{"formula": "BaCaIrGa", "sg": "R3m", "xc": "M06-SX", "computed electronic band gap [eV]": 0.00}
{"formula": "Ti2ZnSn", "sg": "P4/mmm", "xc": "DFT (r2SCAN)", "near-Fermi-level density of states (DOS, window half-width ≈ 0.2 eV) [states/eV per atom]": 0.906, "mean Fermi velocity ⟨v_F⟩ [10⁵ m/s]": 2.852, "direction-averaged Drude plasma frequency [eV]": 3.920, "intraband plasma frequency ω_p (E ∥ ab) [eV]": 4.197, "intraband plasma frequency ω_p (E ∥ c) [eV]": 3.296, "bulk resistivity × MFP, directional mean [10⁻¹⁶ Ω m²]": 11.86}
{"formula": "InAl3N3As", "sg": "R3m", "xc": "DFT (PBEsol)", "lowest zone-centre optic mode frequency (negative when imaginary) [cm-1]": 68.91}
{"formula": "HfZrCN", "sg": "P4/mmm", "xc": "DFT (LDA)", "V/N [Å³ per atom]": 11.8}
{"formula": "CaMg2CdO4", "sg": "Cmmm", "case": "+3% equibiaxial strain in (001)", "xc": "PBEsol+D3(BJ)", "mean electronic dielectric constant ε_∞": 4.148, "long-wavelength refractive index n_∞ averaged over polarisation directions": 2.037}
{"formula": "HgSnF6", "sg": "R-3", "xc": "DFT (r2SCAN)", "V/N [Å³ per atom]": 15.2}
{"formula": "Cr2PdNi3P3", "sg": "Amm2", "xc": "SevenNet-l3i5 (machine-learned potential)", "G_VRH [GPa]": 51.33, "Hill-averaged Young's modulus [GPa]": 142.0, "maximum zone-centre phonon frequency ω_max of the modelled cell [cm-1]": 368.1, "E_mix (ref. PdNiP and CrNiP, both P-62m) [meV atom⁻¹]": -5.089, "VRH Poisson's ratio": 0.383, "polycrystalline longitudinal elastic wave velocity v_l [km/s]": 5.992}
{"formula": "CdAlSiN3", "sg": "P21", "xc": "WC", "remark": "doubtful: it includes the strain energy of another functional's geometry", "ΔH_f [eV atom⁻¹]": -0.95}
{"formula": "LaScO3 (lanthanum scandium oxide)", "sg": "R-3", "xc": "HSE06+BSE", "remark": "doubtful", "ground-state direct-exciton binding energy [eV]": 0.603, "optical gap (lowest bright exciton) [eV]": 5.162, "n_BSE(589 nm)": 2.161, "lab value": "LaScO3 (Pnma): refractive index = 2.15 (film, ellipsometry at 400 nm)"}
{"formula": "AgMn2TlTe4", "sg": "I-42m", "xc": "PBEsol+DMFT", "computed electronic band gap [eV]": 0.58}
{"formula": "Cs2SeI4", "sg": "I4/mmm", "case": "-1.2% equibiaxial strain in (001)", "xc": "hybrid DFT (HSE06)", "computed electronic band gap [eV]": 2.55}
{"formula": "SrNb2Pt2", "sg": "I4/mmm", "xc": "DFT (r2SCAN)", "near-Fermi-level density of states (DOS, window half-width ≈ 0.2 eV) [states/eV per atom]": 1.023}
{"formula": "TiNb2Sn", "sg": "Ama2", "xc": "DFT (r2SCAN)", "ΔH_f [eV atom⁻¹]": -0.26}
{"formula": "Cu2Sb-type MnAlGe", "sg": "P4/nmm", "case": "at 15 GPa", "xc": "DFT (r2SCAN)", "relative change in volume ΔV/V_0 [%]": -9.748}
{"formula": "RbKCaH4", "sg": "I4mm", "xc": "r2SCAN+D3(BJ)", "remark": "without LO-TO splitting", "highest phonon wavenumber at q = 0 (without LO–TO splitting) [cm-1]": 1249}
{"formula": "LaPt2Zn3", "sg": "P6/mmm", "xc": "MS-PBEl", "V/N [Å³ per atom]": 18.0}
{"formula": "In2O2ClBr", "sg": "Pmm2", "xc": "HSE06+D3(BJ)", "computed electronic band gap [eV]": 3.48}
{"formula": "NbVMo2", "sg": "P4/mmm", "xc": "DFT (PBEsol)", "remark": "without LO-TO splitting", "highest phonon wavenumber at q = 0 (without LO–TO splitting) [cm-1]": 284}
{"formula": "NaZr2SbTe2", "sg": "R-3m", "xc": "MACE-MPA-0 (machine-learned potential)", "G_VRH [GPa]": 18.68, "Hill-averaged Young's modulus [GPa]": 48.69, "C11 [GPa]": 62.98, "C12 [GPa]": 30.38, "C13 [GPa]": 30.69, "C33 [GPa]": 62.19}
{"formula": "LiLa2AuO2Te2", "sg": "P-4m2", "xc": "MACE-MPA-0 (machine-learned potential)", "V/N [Å³ per atom]": 21.8}
{"formula": "BeTe", "sg": "F-43m", "case": "+1.5% shear strain between [110] and [001]", "xc": "DFT (r2SCAN)", "computed electronic band gap [eV]": 2.31, "lab value": "unstrained BeTe (zincblende, F-43m): band gap = 2.7 eV"}
{"formula": "BeZn3Se4", "sg": "Pm", "case": "+0.8% equibiaxial strain in (010)", "xc": "DFT (PBEsol)", "lowest zone-centre optic mode frequency (negative when imaginary) [cm-1]": 55.04, "mean electronic dielectric constant ε_∞": 6.941, "long-wavelength refractive index n_∞ averaged over polarisation directions": 2.635}
{"formula": "TaCoIr2", "sg": "I-4m2", "xc": "hybrid DFT (HSE06)", "V/N [Å³ per atom]": 13.9}
{"formula": "TiNbAl6", "sg": "Cmmm", "xc": "DFT (PBEsol)", "bulk modulus B [GPa]": 123}